Simulation summary

Within rVV10, C3ClBrTe3 (space group P21/c) (at 4 GPa) is found to have an atomic volume of 22.5 Å³ per atom.

Within SevenNet-l3i5 (machine-learned potential), Zn3AuCd2 (space group R-3m) is found to have an atomic volume of 17.9 Å³ per atom.

SnIn2Ag2Sb (space group R3m) was studied in r²SCAN+rVV10, where its atomic volume equals 24.6 Å³ per atom.

Zn4SnSe5 (space group I4/mmm) (at 5 GPa) was studied in HSE06 hybrid DFT, where its theoretical electronic band gap equals 0.00 eV.

C42F28 (space group P-1) was studied in r²SCAN+D3(BJ) (remark: doubtful), where its electron band mass equals 9.11 mₑ.

Within r2SCAN meta-GGA, Ga4SnS7 (space group Pc) (-1% biaxial strain in the (001) plane) is found to have a theoretical electronic band gap of 2.82 eV. Measurements on unstrained Ga4SnS7 (monoclinic, Pc) find a band gap of 3.1 eV.

Within DFT (PBEsol), TaTiO4 (space group C2/m) (remark: doubtful) is found to have an atomic volume of 12.7 Å³ per atom.

Within DFT-LDA, α-SnSe (space group Pnma) is found to have a Hill shear modulus of 22.86 GPa, an E_VRH of 57.78 GPa and a ν (Hill average) of 0.264. In experiments on SnSe (Pnma), the shear modulus is 16 GPa (α), the Young's modulus is 26.4 GPa (ultrasonic pulse echo) and the Poisson's ratio is 0.37 (ultrasonic pulse echo).

SrO6Br2 (space group C2/c) was studied in HSE06 hybrid DFT, where its ΔHf equals -0.63 eV/atom.

Within r2SCAN meta-GGA, HfTi5 (space group Amm2) is found to have a D(E) averaged from about 0.2 eV below to about 0.2 eV above EF of 0.941 states/eV per atom.

Within r²SCAN+rVV10, PtLuC2 (space group P4/nmm) is found to have an atomic volume of 12.8 Å³ per atom.

ordered Hg0.6Zn0.4Se0.4Te0.6 (space group Imm2) was studied in PET-OMat-S (machine-learned potential), where its atomic volume equals 31.2 Å³ per atom.

Within HSE06 hybrid DFT, YCuS2 (space group Pnma) is found to have an atomic volume of 20.9 Å³ per atom. In the lab, it shows a volume of 21.06 Å³/atom (diffraction).

Co2ZrAs2 (space group P-3m1) was studied in r2SCAN meta-GGA, where its crystal density equals 7.633 g/cm^3, its average nearest-neighbor distance equals 2.376 Å, its a equals 3.835 Å, its lattice parameter c equals 6.130 Å and its mean As-site bond distance (CN = 4) equals 2.283 Å.

Within r2SCAN meta-GGA, Cu5Ag4Ti (space group P3m1) is found to have a D(E) averaged from about 0.2 eV below to about 0.2 eV above EF of 0.405 states/eV per atom.

YCo2NiGa4 (space group R-3m) (-1% uniaxial strain along [0001]) was studied in HSE06 hybrid DFT, where its atomic volume equals 14.8 Å³ per atom.

Within r2SCAN meta-GGA, B4N3P (space group Amm2) is found to have a K0 of 286 GPa.

Within DFT-LDA, SnZr2 (space group I4/mmm) is found to have a ΔHf of -0.56 eV/atom.

TaNbO5 (space group Cm) was studied in HSE06+BSE, where its Eb (lowest direct exciton) equals 0.706 eV, its spectral position of the lowest-energy bright exciton equals 3.829 eV and its index of refraction n at a wavelength of 589 nm accounting for electron-hole attraction equals 2.130.

gallium(II) sulfide (space group R-3m) (at 1 GPa) was studied in r²SCAN+D3(BJ), where its hole effective mass (harmonic mean over directions) equals 0.419 mₑ.

Within r2SCAN meta-GGA, ilmenite zinc metastannate is found to have a ΔHf of -1.75 eV/atom.

Al5In2As4P3 (space group R3m) was studied in r2SCAN meta-GGA, where its ΔHf equals -0.56 eV/atom.

Within SCAN+rVV10, Zr3Sc3Rh4In6 (space group Amm2) (at 4 GPa) is found to have a D(E) averaged from about 0.4 eV below to about 0.4 eV above EF of 0.521 states/eV per atom.

Pd2SnTe3Se3 (space group P3m1) was studied in BEEF-vdW, where its D(E) averaged from about 0.2 eV below to about 0.2 eV above EF equals 0.469 states/eV per atom.